{"compound": "Sc4Bi3Te", "space_group": "Cmmm, #65", "method": "r²SCAN+rVV10", "remark": "100% if the elements aren't told apart", "fractional area of the dominant set of symmetry-equivalent faces on the Wulff polyhedron [%]": 68}
{"compound": "SmCrO3", "space_group": "Pnma, #62", "method": "DFT (r2SCAN)", "atomic volume [A^3/atom]": 11.3, "experiment": "SmCrO3 (Pm-3m): volume 11.50 Å³/atom (diffraction)"}
{"compound": "Rh6CuIn3Ga2", "space_group": "Cmmm, #65", "method": "DFT (r2SCAN)", "volumetric mass density [g/cm3]": 10.83, "E_hull (compound itself excluded from the hull) [meV atom⁻¹]": 29, "atomisation energy per atom [eV/atom]": 4.63, "total density of states (TDOS) at EF [per eV per atom]": 0.23}
{"compound": "Mn3Fe", "space_group": "P4/mmm, #123", "method": "DFT (r2SCAN)", "ΔHf [eV/atom]": 0.05}